{"formula": "PtHfS4", "case": "sheet, biaxial strain ε_∥ = +1.5%", "xc": "PBE", "computed band gap [eV]": 0.90}
{"formula": "rhombohedral Pt2LaSi", "sg": "R-3m", "case": "uniaxial strain ε = -1% along [11-20]", "xc": "PET-MAD-S 1.6 (machine-learned potential)", "volume [Å³/atom]": 20.0}
{"formula": "Ag6STeI2", "sg": "C2", "case": "-0.75% uniaxial strain along [001]", "xc": "PBE0@PBE", "computed smallest direct gap [eV]": 2.057}
{"formula": "orthorhombic Ti2CN", "sg": "Pmmm", "case": "atomic ordering with Pmmm symmetry", "xc": "MACE-MPA-0 (machine-learned potential)", "formation energy [eV/atom]": -1.36}
{"formula": "monoclinic Lu3GaO6", "sg": "Cm", "xc": "MACE-MPA-0 (machine-learned potential)", "lowest optical phonon at the zone centre (negative if imaginary) [cm⁻¹]": 58.19}
{"formula": "orthorhombic NiRuGeSi", "sg": "Pmn21", "xc": "SevenNet-0 (machine-learned potential)", "volume [Å³/atom]": 13.8}
{"formula": "tetragonal GeBiSbSe4", "sg": "I-4m2", "xc": "LDA", "formation energy [eV/atom]": -0.18}
{"formula": "tetragonal Ni2Co3Fe2", "sg": "I4mm", "xc": "PBE", "net magnetic moment [μB/atom]": 1.60}
{"formula": "EuSrSe2", "sg": "P4/mmm", "xc": "PBE", "density of states within about 0.2 eV of the Fermi level [states/eV per atom]": 0.362, "mean Fermi velocity [10⁵ m/s]": 1.257, "spin polarisation near the Fermi level [%]": 87.58, "largest spin moment on one atom [μB]": 6.811}
{"formula": "layered perovskite VSr2O4", "xc": "PBEsol", "density of states within about 0.2 eV of the Fermi level [states/eV per atom]": 0.325, "spin polarisation near the Fermi level [%]": 82.52, "largest spin moment on one atom [μB]": 0.588}
{"formula": "W4CoAl7", "sg": "Imm2", "xc": "PBE", "density [g/cm³]": 9.144, "mean distance to the nearest neighbour [Å]": 2.620, "lattice constant a [Å]": 3.696, "lattice constant b [Å]": 4.107, "lattice constant c [Å]": 23.52, "mean distance from the W site to its 12 nearest neighbours [Å]": 2.771}
{"formula": "TiN", "xc": "PBEsol", "bulk modulus [GPa]": 301, "experimental value": "bulk modulus = 277 GPa"}
{"formula": "cubic TiSi2", "sg": "Fm-3m", "xc": "rSCAN", "density of states within about 0.2 eV of the Fermi level [states/eV per atom]": 1.048, "mean Fermi velocity [10⁵ m/s]": 3.691}
{"formula": "Ni", "xc": "rSCAN", "density of states within about 0.2 eV of the Fermi level [states/eV per atom]": 1.248, "mean Fermi velocity [10⁵ m/s]": 3.542, "spin polarisation near the Fermi level [%]": -77.03, "largest spin moment on one atom [μB]": 0.792, "experimental value": "ordered moment = 0.6 μB (for Ni, reduced to saturation at 0 K)"}
{"formula": "trigonal CaGe2", "sg": "P-3m1", "xc": "revTPSS", "volume [Å³/atom]": 22.9}
{"formula": "Sr2ZrSnO6", "sg": "I4/m", "xc": "PBEsol", "mean electron effective mass [m_e]": 0.51}
{"formula": "cubic SnTiBa2O6", "sg": "Fm-3m", "xc": "PBEsol", "density [g/cm³]": 6.707, "mean distance to the nearest neighbour [Å]": 2.164, "lattice constant a [Å]": 8.103, "mean distance from the Ba site to its 12 nearest neighbours [Å]": 2.865}
{"formula": "6H-ZnS", "xc": "r2SCAN+D3(BJ)", "remark": "without LO-TO splitting", "highest zone-center phonon frequency [cm-1]": 347, "experimental value": "ZnS (F-43m): highest zone-centre phonon = 278 cm⁻¹ (at 16 K, by Raman scattering)"}
{"formula": "KAuSeO6", "sg": "P312", "case": "at 12 GPa", "xc": "PET-OMat-S (machine-learned potential)", "volume [Å³/atom]": 12.9}
{"formula": "cubic Sn7C", "sg": "P-43m", "xc": "PBEsol", "volume [Å³/atom]": 29.4}
{"formula": "Ca3BiTaO7", "sg": "I4mm", "case": "at 0.5 GPa", "xc": "PBE+D3(BJ)", "change in volume [%]": -1.228}
{"formula": "rhombohedral BiLiBr6", "sg": "R-3", "xc": "PBEsol", "formation energy [eV/atom]": -0.72}
{"formula": "cubic SnMn3C", "sg": "Pm-3m", "case": "(001) in-plane biaxial strain of +2%", "xc": "LDA", "net magnetic moment [μB/atom]": 0.67, "experimental value": "unstrained SnMn3C (cubic antiperovskite, Pm-3m): saturation moment per atom = 0.234 μB (powder, 5 K, SQUID magnetization)"}
{"formula": "cubic perovskite TaNaO3", "case": "at a pressure of 16 GPa", "xc": "GW (G0W0 from PBEsol)", "computed band gap [eV]": 3.96, "experimental value": "TaNaO3 (orthorhombic perovskite, Pnma) at ambient pressure: band gap = 4.0 eV"}